Computed values

When Nb3SiC3 (P63/mmc) is calculated with DFT-PBEsol, the atomic volume is 11.7 Å³/atom.
When AlC2P (Pmc21) is calculated with DFT-r2SCAN, the atomic volume is 10.5 Å³/atom.
When HgKSb (P6$_3$/mmc) is calculated with r²SCAN+rVV10, the atomic volume is 33.4 Å³/atom.
We ran DFT-r2SCAN on Na$_9$SrC$_5$N$_{13}$ (P4/mmm) and found that its atomic volume is 14.0 Å³/atom.
We ran r²SCAN+rVV10 on NF$_3$·3HF (R$\bar{3}$) and found that its atomic volume is 11.1 Å³/atom.
When SiB$_2$O$_5$ (C2) is calculated with DFT-r2SCAN, the atomic volume is 9.7 Å³/atom.
We ran DFT-r2SCAN on BiY$_2$Te (R$\bar{3}$m) and found that its atomic volume is 30.5 Å³/atom.
When Mo$_2$MgB$_2$ (P4/mbm) is calculated with DFT-r2SCAN, the atomic volume is 11.3 Å³/atom.
We ran DFT-r2SCAN on Mo$_3$ScC$_3$ (Pm$\bar{3}$m) and found that its atomic volume is 11.7 Å³/atom.
We ran DFT-r2SCAN on antiperovskite Sc3InN (Pm-3m) and found that its atomic volume is 17.7 Å³/atom. Measurements on Sc3InN (Pm-3m) find a volume of 17.60 Å³/atom (diffraction).
When Al$_3$CuO$_2$N$_2$ (P$\bar{3}$m1) is calculated with r²SCAN+rVV10, the atomic volume is 9.0 Å³/atom.
When Sn$_3$ZrO$_8$ (P2) is calculated with DFT-r2SCAN, the atomic volume is 12.0 Å³/atom.